| crystal | space group | system | functional | remark | result | experimental value |
|---|---|---|---|---|---|---|
| hexagonal Nb₄InSiC₂ | P6̄m2, hexagonal | - | MACE-MPA-0 (machine-learned potential) | - | lowest optical phonon frequency at Γ (imaginary shown as negative) 75.23 cm^-1 | - |
| cubic BaSrSn | F4̄3m, cubic | - | PET-MAD-S 1.6+D3(BJ) (machine-learned potential) | without LO-TO splitting | top zone-centre optical mode 102 cm^-1 | - |
| tetragonal NbAs | I4₁md, tetragonal | +1.8% shear strain between [100] and [001] | LDA | - | lowest optical phonon frequency at Γ (imaginary shown as negative) 151.9 cm^-1 | - |
| Cd2HgS2Te | Imm2 | +3% biaxial strain in the (010) plane, other dimensions held | HSE06 | without LO-TO splitting | top zone-centre optical mode 250 cm^-1 | - |
| tetragonal Ag₂CuAl | P4mm, tetragonal | - | PBEsol | - | ρ(300 K) 5.7 μΩ-cm | - |
| cubic Mg₃HgS₄ | P4̄3m, cubic | - | PBEsol+D4 | - | hole effective mass (harmonic mean over directions) 0.529 m0; Voigt–Reuss–Hill shear modulus 16.87 GPa; E_VRH 46.30 GPa; elastic stiffness coefficient c11 72.51 GPa; elastic stiffness coefficient c12 54.54 GPa | - |
| trigonal Se | P3₁21, trigonal | +1% uniaxial strain along [0001] | HSE06+D3(BJ) | - | volume per atom 25.1 Å³ per atom | unstrained Se (P3121): volume = 27.26 Å³/atom (diffraction) |
| hexagonal Ca₃NBi | P6₃/mmc, hexagonal | - | PBEsol | - | heat of formation -1.07 eV atom⁻¹ | - |
| CS2 | Pa-3 | - | rev-vdW-DF2 | - | calculated band-gap energy 3.02 eV | - |
| trigonal WSSe | P3̄m1, trigonal | -0.8% biaxial strain in the (0001) plane | r2SCAN+D3(BJ) | - | volume per atom 19.0 Å³ per atom | - |
| monoclinic SnPbSi₂O₈ | C2/m, monoclinic | - | PBEsol | - | volume per atom 10.4 Å³ per atom | - |
| trigonal CdHgSe₂ | P3m1, trigonal | 2 + 2 superlattice | PET-OMAD-S (machine-learned potential) | - | mean κ_lat (T = 300 K) 0.922 W/mK; phonon thermal conductivity κph in the plane normal to c at 300 K 1.010 W/mK; lattice thermal conductivity parallel to c (300 K) 0.745 W/mK; average κL at 300 K (isotopically pure) 0.926 W/mK | - |
| rhombohedral MgCdZn₃S₅ | R3m, rhombohedral | -1% biaxial strain in the (0001) plane | r2SCAN | - | volume per atom 21.0 Å³ per atom | - |
| monoclinic Ga₂Al₃S₈ | C2/m, monoclinic | - | r2SCAN | - | heat of formation -0.97 eV atom⁻¹ | - |
| trigonal HfPtS₄ | P3̄m1, trigonal | +2% biaxial strain in the (0001) plane | HSE06+D3 | - | calculated band-gap energy 1.53 eV | - |
| Ti2TaNbC4 | P4mm | - | PBEsol | - | heat of formation -0.83 eV atom⁻¹ | - |